{"formula": "trigonal indium selenide (In2Se)", "sg": "P-3m1", "case": "(11-20) plane strained biaxially by -0.5%", "xc": "DFT (LDA)", "near-Fermi-level density of states (DOS, window half-width ≈ 0.2 eV) [states/eV per atom]": 0.299, "average Fermi velocity [10⁵ m/s]": 8.982, "energy relative to the unstrained structure [meV/atom]": 0.306, "half-trace of the in-plane stress tensor (compression negative) [GPa]": -0.425}
{"formula": "rhombohedral SrBaRbO6Cl", "sg": "R3m", "xc": "rMS-RPBEl", "electron effective mass m* [m₀]": 0.74}
{"formula": "rhombohedral Bi4Rh4Se3S", "sg": "R3", "xc": "PET-OMat-S+D3(BJ) (machine-learned potential)", "VRH shear modulus G [GPa]": 55.19, "isotropic Young's modulus in the Voigt–Reuss–Hill (VRH) scheme [GPa]": 142.9, "largest normal-mode wavenumber at the simulation cell's Brillouin-zone center [cm⁻¹]": 284.8, "ΔE_mix vs. P213 RhBiSe and P213 RhBiS [meV/atom]": 6.909, "VRH Poisson's ratio": 0.295, "isotropic aggregate V_P [km s⁻¹]": 4.304}
{"formula": "Sc2InAlN4", "sg": "P4mm", "case": "+2.25% biaxial strain in the (001) plane, other dimensions held", "xc": "TPSSh", "calculated direct band gap [eV]": 1.194}
{"formula": "TeO2", "sg": "C2", "xc": "HSE12", "calculated direct band gap [eV]": 4.243, "experimental value": "TeO2 (alpha-TeO2 (paratellurite), P41212): smallest direct gap = 3.79 eV (powder, diffuse reflectance spectroscopy)"}
{"formula": "tetragonal sodium copper carbide (NaCuC2)", "sg": "P4/mmm", "case": "(110) plane strained biaxially by +2%", "xc": "DFT-PBEsol", "frequency of the lowest Γ-point optical mode (negative values denote imaginary frequencies) [cm⁻¹]": 92.51}
{"formula": "Ta8NiSi3", "sg": "P422", "xc": "DFT (r2SCAN)", "remark": "without LO-TO splitting", "highest Γ-point phonon frequency [cm⁻¹]": 447}
{"formula": "tetragonal intermetallic Co2PtNi", "sg": "I4/mmm", "case": "(100) plane strained biaxially by -1%", "xc": "EAM (force field)", "remark": "without LO-TO splitting", "highest Γ-point phonon frequency [cm⁻¹]": 284}
{"formula": "monoclinic Hg6Se2Te3S", "sg": "C2", "xc": "TASK", "remark": "doubtful: the gap is so narrow that the bands may be crossed or inverted", "calculated direct band gap [eV]": 0.378}
{"formula": "Li4CdN2", "sg": "R-3m", "xc": "PET-OMat-S (machine-learned potential)", "heat of formation [eV/atom]": -0.3}
{"formula": "orthorhombic AlCuSSe", "sg": "I212121", "xc": "optB88-vdW", "mean atomic volume [A^3/atom]": 20}
{"formula": "MgCuP", "sg": "P4/nmm", "xc": "r²SCANh", "mean atomic volume [A^3/atom]": 15}